DFT results

KGeO6I [P312] was studied in MACE-MPA-0 (machine-learned potential), where its V/N equals 15.7 Å3/atom.
Within rev-vdW-DF2, monoclinic V2WNbS5Te3 [Pm] is found to have a V/N of 21.0 Å3/atom.
CoNi5Cu4 [P4/mmm] was studied in r2SCAN, where its V/N equals 10.8 Å3/atom.
Within r2SCAN, rhombohedral V2Sr3O8 [R-3m] is found to have a V/N of 14.1 Å3/atom. Experiment gives V2Sr3O8 (R-3m) a volume of 14.10 Å³/atom (diffraction).
tetragonal CaBaSb [P4/nmm] was studied in PET-OMat-S (machine-learned potential), where its V/N equals 38.0 Å3/atom.
orthorhombic ZnAu3Ca4 [Pmm2] was studied in r2SCAN, where its V/N equals 25.4 Å3/atom.
Ga4As3Sb [Pm] was studied in MACE-MPA-0 (machine-learned potential), where its V/N equals 25.2 Å3/atom.
Within PET-MAD-S 1.6 (machine-learned potential), cubic Cd3BeSe4 [P-43m] is found to have a V/N of 25.4 Å3/atom.
Within PBEsol, trigonal PtPd3Co8Ni4 [P3m1] is found to have a V/N of 11.7 Å3/atom.
Within PET-OMat-S (machine-learned potential), Ir4Co [I4/m] is found to have a V/N of 13.8 Å3/atom.
Within SevenNet-0 (machine-learned potential), MgMn4ZnSe6 [Amm2] is found to have a V/N of 23.9 Å3/atom.
Sc3InBi2O4 [Amm2] was studied in PBEsol, where its V/N equals 17.5 Å3/atom.
Within PET-OMAD-S (machine-learned potential), tetragonal ordered BaIn2.5Al1.5 [P-4m2] is found to have a V/N of 26.7 Å3/atom.
Within SCAN+rVV10, tetragonal Al2CuLiSe4 [I-42m] is found to have a V/N of 21.8 Å3/atom.
Within r²SCAN+rVV10, ScNi4Au [F-43m] is found to have a V/N of 12.7 Å3/atom.
rhombohedral PtNiO3 [R-3] was studied in PBEsol (remark: not the ground state), where its V/N equals 10.3 Å3/atom.